Simulation summary

Within DFT (PBEsol), lonsdaleite germanium (-1% strain applied along the [11-20] axis) is found to have a wavenumber of the lowest-lying optical phonon at the Brillouin zone centre (negative if imaginary) of 47.53 1/cm.
MgZnO2 (R-3m) (+3% uniaxial strain along [11-20], other dimensions held) was studied in DFT (PBEsol), where its wavenumber of the lowest-lying optical phonon at the Brillouin zone centre (negative if imaginary) equals 101.7 1/cm, its ⟨ε∞⟩ equals 4.189 and its long-wavelength index of refraction (isotropic average) equals 2.047.
Within SevenNet-0 (machine-learned potential), BiCa3O8P (R3m) is found to have a wavenumber of the lowest-lying optical phonon at the Brillouin zone centre (negative if imaginary) of -206.5 1/cm.
GaInSb2 (P3m1) was studied in r2SCAN meta-GGA, where its wavenumber of the lowest-lying optical phonon at the Brillouin zone centre (negative if imaginary) equals 27.46 1/cm.
NiW (P4/mmm) ((001) plane strained biaxially by -1.2%) was studied in DFT (PBEsol), where its wavenumber of the lowest-lying optical phonon at the Brillouin zone centre (negative if imaginary) equals 175.5 1/cm.
Measurements on unstrained GeO2 (P42/mnm) find an electronic permittivity of 4.4 (along c). Measurements on unstrained GeO2 (tetragonal, rutile, P42/mnm) find a refractive index of 2.05. rutile germanium(IV) oxide (P42/mnm) ((001) plane strained biaxially by -3%) was studied in DFT (PBE), where its wavenumber of the lowest-lying optical phonon at the Brillouin zone centre (negative if imaginary) equals 147.3 1/cm, its ⟨ε∞⟩ equals 4.435 and its long-wavelength index of refraction (isotropic average) equals 2.106.
CdSSeZn (R3m) was studied in r2SCAN meta-GGA, where its wavenumber of the lowest-lying optical phonon at the Brillouin zone centre (negative if imaginary) equals 46.88 1/cm.
Within SevenNet-0+D3(BJ) (machine-learned potential), CrMoS4 (P-6m2) ((0001) plane strained biaxially by +2.4%) is found to have a wavenumber of the lowest-lying optical phonon at the Brillouin zone centre (negative if imaginary) of 35.42 1/cm.
As3B5InN3 (Cm) was studied in GFN1-xTB (tight binding), where its wavenumber of the lowest-lying optical phonon at the Brillouin zone centre (negative if imaginary) equals 87.01 1/cm.
Within PET-OMat-S (machine-learned potential), AgHg2InY4 (R-3m) is found to have a wavenumber of the lowest-lying optical phonon at the Brillouin zone centre (negative if imaginary) of 44.93 1/cm.
rutile TiO2 (P42/mnm) (-1% uniaxial strain along [001]) was studied in Buckingham (force field), where its wavenumber of the lowest-lying optical phonon at the Brillouin zone centre (negative if imaginary) equals 144.6 1/cm.
Within DFT-LDA, AsIn4P3 (I-42m) is found to have a wavenumber of the lowest-lying optical phonon at the Brillouin zone centre (negative if imaginary) of 60.19 1/cm.